Simulation summary

r2SCAN+rVV10 gives WBO4 (space group I-4) an average DOS within approximately ±0.2 eV of the Fermi level of 0.709 states/eV per atom. DFT (LDA) gives wurtzite magnesium sulphide an energy relative to zinc blende of -8.79 meV atom⁻¹. DFT-PBEsol predicts that AsSO (space group I4/mmm) has an average volume per atom of 14.7 Å³/atom. HSE12s+SOC gives CaLi (space group Pm-3m) an average volume per atom of 32.8 Å³/atom. PET-MAD-S 1.6 (machine-learned potential) gives SrPdAs (space group P-6m2) a Voigt–Reuss–Hill shear modulus of 29.00 GPa, a Young's modulus E in the Hill approximation of 76.24 GPa, an elastic stiffness c11 of 131.0 GPa, an elastic stiffness c12 of 82.75 GPa, an elastic stiffness c13 of 34.88 GPa and an elastic stiffness c33 of 84.91 GPa. DFT-PBEsol gives Sc6In2N (space group Fm-3m) a formation energy from the elements of -0.82 eV atom⁻¹. DFT-PBEsol predicts that Ta2Fe3Ni (space group R-3m) (ferromagnetic alignment) has an average DOS within approximately ±0.2 eV of the Fermi level of 0.927 states/eV per atom, a spin polarization P close to the Fermi level of 14.50 % and a maximum site-projected spin moment of 1.182 μ_B. DFT-r2SCAN predicts that Pd7Ni (space group Fm-3m) (no spin) has an average volume per atom of 14.5 Å³/atom. In experiments on Hg2GeSe4 (I-4), the volume is 25.93 Å³/atom (diffraction). DFT-HSE06 predicts that Hg2GeSe4 (space group I-42m) has an average volume per atom of 29.0 Å³/atom. rev-vdW-DF2 gives HfTi3Sn2 (space group P-3m1) (remark: doubtful: it includes the strain energy of another functional's geometry) a formation energy from the elements of -0.29 eV atom⁻¹. optB86b-vdW predicts that AgAl7 (space group Fm-3m) has an average DOS within approximately ±0.2 eV of the Fermi level of 0.300 states/eV per atom. In the lab, IrGe (orthorhombic MnP-type, Pnma) shows a Debye temperature of 158 K (ceramic, calorimetric, low-temperature specific heat fit below 6 K). PET-OMat-S (machine-learned potential) predicts that IrGe (space group P21/c) has a Voigt–Reuss–Hill shear modulus of 53.76 GPa, a Young's modulus E in the Hill approximation of 143.8 GPa, a Poisson's ratio (Hill) of 0.337, a longitudinal acoustic velocity (polycrystalline average) of 3.939 km s⁻¹, a transverse elastic wave velocity in the polycrystal of 1.953 km s⁻¹ and a Debye temperature derived from elastic moduli of 261.2 K. PET-OMat-S (machine-learned potential) predicts that Fe3Co2 (space group P-3m1) (-4.5% (0001) biaxial strain, out-of-plane dimension fixed) has a total energy per atom referenced to zero strain of 62.61 meV atom⁻¹ and an average of the two in-plane principal stresses (tension taken as positive) of -18.76 GPa. HSE12 gives Ta3W3Ti2 (space group Immm) a computed electronic band gap of 0.00 eV. PET-OMat-S (machine-learned potential) gives Fe5Ni6Al (space group Immm) a formation energy from the elements of -0.15 eV atom⁻¹. SevenNet-0 (machine-learned potential) predicts that KLi2InF6 (space group R-3) has a bulk modulus K of 33 GPa. DFT-r2SCAN predicts that VPSe (space group Immm) (under biaxial strain of +2.25% in the (001) plane) has an average DOS within approximately ±0.2 eV of the Fermi level of 0.333 states/eV per atom, a spin polarization P close to the Fermi level of 57.99 %, a maximum site-projected spin moment of 0.988 μ_B, a total energy per atom referenced to zero strain of 10.25 meV atom⁻¹ and an average of the two in-plane principal stresses (tension taken as positive) of 4.745 GPa. TM gives WIr4Ag3 (space group I4/mmm) an average DOS within approximately ±0.2 eV of the Fermi level of 0.935 states/eV per atom. rVV10 predicts that C6H2B2Cl2S4 (space group P-1) (P = 2 GPa) has an average volume per atom of 15.1 Å³/atom. MACE-MPA-0 (machine-learned potential) predicts that L11 PtCu (space group R-3m) (uniaxially strained by -1% along [11-20]) has a total energy per atom referenced to zero strain of 1.025 meV atom⁻¹ and a uniaxial stress (+ tensile, − compressive) of -2.401 GPa. SevenNet-l3i5 (machine-learned potential) predicts that Mg2Pd6B (space group Fm-3m) (+1.5% uniaxial strain along [110]) has an average volume per atom of 15.1 Å³/atom. OFR2 gives manganese(II) carbodiimide (MnCN2) (space group P-6m2) (lattice fixed to that of FeCN2) a magnetic moment per atom of 0.00 μ_B/atom. evGW0@PBEsol gives TlCu2InCl6 (space group R-3) (uniaxially strained by -2.25% along [11-20]) a computed Eg (direct) of 3.275 eV. DFT-PBEsol gives AgFe2GaTe4 (space group C2) a magnetic moment per atom of 0.82 μ_B/atom.